Cs(C2HO4)(C2H2O4)·2H2O (P-1): calculated and measured properties

Volume
- calculated, r²SCAN+rVV10: 10.4 Å³/atom
- lab: 11.18 Å³/atom (diffraction)